With r2SCAN meta-GGA, we obtain for the Gd8BiAl7O24 (201) surface in P-1, #2 a surface energy of 1.1 J/m². Calculations on SrZn11 in I4_1/amd, #141 with r2SCAN meta-GGA yield a volume of 16 Å³ per atom. Experimentally, it has a volume of 16.61 Å³/atom (298 K, diffraction). With r2SCAN meta-GGA, we obtain for Ca4MgCu in F-43m, #216 a net magnetic moment of 0.0 μB per atom. Calculations on InTaSe2 in P-6m2, #187 with DFT (PBEsol) yield a bulk modulus of 53 GPa. Calculations on Zn2Al2S5 in P2_1, #4 with r2SCAN meta-GGA yield a binding energy of a hydrogen-like donor of 76.6 meV, an orbital radius of a hydrogen-like donor of 12.4 Å and a static permittivity that screens a point charge of 7.6. Calculations on Ca2Co3O8 in C2/m, #12 with r2SCAN meta-GGA yield a shear modulus of 61 GPa and a Young's modulus of 161 GPa. With r2SCAN meta-GGA, we obtain for Cu24Al5 in I-43m a bulk modulus of 152 GPa. Calculations on ZrGa8C7 in R-3m with r2SCAN meta-GGA yield a bulk modulus of 156 GPa. With vdW-DF3-opt2, we obtain for InSb2Te4 in R-3m, #166 a density of 6.51 g/cm³, an energy above competing phases of 14 meV/atom and a states at Fermi level of 0.56 per eV per atom. Calculations on niobium mononitride in Fm-3m, #225 with r2SCAN meta-GGA yield a volume of 11 Å³ per atom. Experiment gives NbN (Fm-3m) a volume of 10.50 Å³/atom (diffraction). Calculations on the spinel MgSc2Te4 (111) surface with the study of adsorption in HSE06+D4 (starting from r²SCAN+rVV10's structures) yield an adsorption energy of CO by HSE06+D4 of -0.84 eV. With r2SCAN meta-GGA, we obtain for Ti3Rh2Cd3 in P-62m, #189 (remark: the magnetic order is undecided) a largest atomic moment of 0.23 μB, a magnetisation of 0.00 T, a size of the spin polarisation at Fermi level of 0.00 % and a lead of parallel spins over the best other order of -2 meV per magnetic atom.